Calculations on TaMo2CN2 in P-6m2, no. 187 with HISS yield a calculated energy gap of 0.0 eV.
With r²SCAN, we obtain for a (100) slab of Au-Cu-In compound Au4Cu4In in I4/m, no. 87 (8.0 Å film) a calculated energy gap of 0.0 eV.
With HISS, we obtain for a (110) slab of Ca-Mg-La compound CaMg4La5 in P4/mmm, no. 123 (11.1 Å film) a calculated energy gap of 0.0 eV.
Calculations on Ca2PbI6 (calcium lead iodide) in P-31m, no. 162 with HSE06+D3 yield a calculated energy gap of 4.1 eV.
With HSE06, we obtain for Nb2AuC (niobium gold carbide) in Cmcm, no. 63 a calculated energy gap of 0.0 eV.
With r²SCAN, we obtain for a (001) slab of Au-Ag compound Au2Ag3 in C2/m, no. 12 (9.1 Å film) a calculated energy gap of 0.0 eV.
With LDA, we obtain for monoclinic cobalt monogermanide in C2/m, no. 12 a calculated energy gap of 0.0 eV. In the lab, CoGe (P213) shows a band gap of 0 eV (metallic, no gap).
With HSE06, we obtain for Mn2AuC in R-3m a calculated energy gap of 0.0 eV.
With LDA, we obtain for the Cs2Sb2Al2O7 (10-11) surface in P-3m1, no. 164 (8.7 Å film) a calculated energy gap of 1.8 eV.
Calculations on a (110) slab of Y-Ir-Zn compound Y8IrZn2 in C2/m, no. 12 (4.8 Å film) with HSE06 yield a calculated energy gap of 0.0 eV.
Calculations on the (101) surface of Zr4RuRh in P4/mmm (9.4 Å film) with r2SCAN+SOC yield a calculated energy gap of 0.0 eV.
Calculations on a film with its surfaces parallel to the (111) planes of Ti6In2N (titanium indium nitride) (about 10 Å thick (on the ordered crystal's own axes)) with HSE06 yield a calculated energy gap of 0.0 eV.